Q: What does PET-OMat-S (machine-learned potential) give for CdSnSTe [Pm]?
A: The energy relative to the P21/m order is -2.539 meV/atom.

Q: What does AM05 give for CsPbI3 [Cmcm]?
A: The formation energy is -1.36 eV/atom.
As measured, CsPbI3 (Pnma) has a formation enthalpy of -538.9 kJ/mol (solution calorimetry in DMSO).

Q: What does LDA give for Ag2S3 [Immm]?
A: The density of states within about 0.2 eV of the Fermi level is 0.407 states/eV per atom.

Q: What does PBEsol give for BaIr2Tl5 [Immm] (at p = 1.5 GPa)?
A: The computed band gap is 0.00 eV.

Q: What does HSE06 give for Cu2ZnCdGa2S6 [P1]?
A: The longest distance from Cd to its first shell of neighbours is 2.590 Å.

Q: What does rMS-RPBEl give for Y2S2Se [R-3m]?
A: The hole mass (harmonic mean over directions) is 1.037 m_e.

Task: estimate the HSE06 result for Ni3Pt4Cu [P4/mmm] (remark: doubtful).
Answer: volume 13.6 Å³/atom

Task: estimate the rVV10 result for C28H24N2O4S4 [P-1] (remark: doubtful: the cell isn't fully relaxed).
Answer: electron effective mass 2.15 m_e

Task: estimate the HSE06 result for CuAsSe [Pbcn].
Answer: computed smallest direct gap 0.631 eV

Task: estimate the rev-vdW-DF2 result for WS2 [P-6m2] (at 1.5 GPa).
Answer: electron effective mass 0.59 m_e

Task: estimate the HSE06 result for MnFeGe [Pmmn] ((001) biaxial strain, ε = +2.4%).
Answer: magnetic moment 2.03 μB/atom

Task: estimate the r2SCAN result for Co3Ni3Al5Ge [Cmm2].
Answer: computed band gap 0.00 eV

Q: What does HSE06 give for Cs2NaSbO4 [I-4] (at 0.5 GPa)?
A: The volume is 21.8 Å³/atom.

Q: What does PET-OMat-S (machine-learned potential) give for Sr4GeTeSe4 [I4/m] (remark: without LO-TO splitting)?
A: The highest zone-center phonon is 151 cm-1.

Q: What does PBEsol give for Ta2Ag9Ni [P4/mmm]?
A: The density is 11.69 g/cm³, the mean distance to the nearest neighbour is 2.814 Å, the lattice constant a is 4.036 Å, the lattice constant c is 12.13 Å and the mean distance from the Ag site to its 12 nearest neighbours is 2.856 Å.

Task: estimate the HSE06 result for EuGe2-type BaSi2 (uniaxial [1-100] strain of -1%).
Answer: computed band gap 0.00 eV
When unstrained BaSi2 (Pnma) is measured, the band gap is 1.3 eV.

Task: estimate the HSE06 result for Pt2Al3 [P-3m1].
Answer: computed band gap 0.00 eV

Q: What does r2SCAN give for Hf4CuAl [P4/mmm]?
A: The formation energy is -0.21 eV/atom.

Q: What does PET-OMat-S (machine-learned potential) give for Hg5S2Te3 [I-4m2] (remark: without LO-TO splitting)?
A: The highest zone-center phonon is 210 cm-1.

Q: What does HSE06 give for Nb8Rh [I4/mmm]?
A: The computed band gap is 0.00 eV.

Task: estimate the SevenNet-l3i5 (machine-learned potential) result for Mo4Mn5CrNi2 [C2/m].
Answer: lowest optical phonon at the zone centre (negative if imaginary) 56.79 cm⁻¹

Task: estimate the LDA result for LaAg6Si2 [P4/mmm].
Answer: formation energy -0.26 eV/atom

Q: What does HSE06 give for CdZn3SeTe3 [Amm2]?
A: The computed smallest direct gap is 1.179 eV.

Q: What does PET-OMat-S (machine-learned potential) give for A15 Zr3Au [Pm-3n] ((110) biaxial strain, ε = -2%)?
A: The energy relative to the unstrained cell is 10.30 meV/atom and the mean in-plane stress, positive in tension is -3.997 GPa.